Simulation summary

Boltzmann equation in PET-MAD, on a structure that the potential relaxed and DFT didn't gives half-Heusler LiZnAs (temperature: 300) a mean lattice thermal conductivity at 300 K by the Boltzmann equation in a learned potential of 6.48 W/(m K), a lattice thermal conductivity in its best direction at 300 K by the Boltzmann equation in a learned potential of 6.48 W/(m K), a lattice thermal conductivity in its worst direction at 300 K by the Boltzmann equation in a learned potential of 6.48 W/(m K), a ratio of the best direction's lattice thermal conductivity to the worst's at 300 K by the Boltzmann equation in a learned potential of 1.00, a mean lattice thermal conductivity with one isotope of each element at 300 K by the Boltzmann equation in a learned potential of 6.67 W/(m K) and a mean width of the phonons, as a share of their frequency, at 300 K by the Boltzmann equation in a learned potential of 1.39 %.
r²SCAN gives ScHfCN (space group P4/mmm, tetragonal) a net magnetic moment of 0.00 μB per atom.
r²SCAN predicts that KBiCl4 (space group P-1, triclinic) has an electronic permittivity by r2SCAN of 3.55.
Boltzmann equation in PET-OMat, on a structure that the potential relaxed and DFT didn't predicts that MnCO3 (space group R-3c, rhombohedral) (temperature: 300) has a mean lattice thermal conductivity at 300 K by the Boltzmann equation in a learned potential of 5.84 W/(m K), a lattice thermal conductivity in its best direction at 300 K by the Boltzmann equation in a learned potential of 6.09 W/(m K), a lattice thermal conductivity in its worst direction at 300 K by the Boltzmann equation in a learned potential of 5.72 W/(m K), a ratio of the best direction's lattice thermal conductivity to the worst's at 300 K by the Boltzmann equation in a learned potential of 1.07, a mean lattice thermal conductivity with one isotope of each element at 300 K by the Boltzmann equation in a learned potential of 5.89 W/(m K) and a mean width of the phonons, as a share of their frequency, at 300 K by the Boltzmann equation in a learned potential of 1.90 %. In the lab, MnCO3 (R-3c) shows a thermal conductivity of 3.85 W/(m K) (polycrystal, 97% dense, 304 K, measured on a machined disk).
GGA-PBEsol gives Nb5NiAl2 (space group I4/mcm, tetragonal) a shear modulus of 70 GPa and a Young's modulus of 185 GPa.
r²SCAN predicts that a (114)-oriented RuAl3 surface (space group I4/mmm, tetragonal) has a surface energy of 0.99 J/m².
r²SCAN+rVV10 gives LiMgBr3 (space group R-3, rhombohedral) a density of 3.75 g/cm³, an energy above competing phases of 23 meV/atom and a cohesive energy of 3.28 eV/atom.
HSE06 predicts that TlGeTaO5 (space group Pna21) has a theoretical least direct gap of 4.99 eV and a theoretical band gap with spin-orbit coupling of 4.87 eV.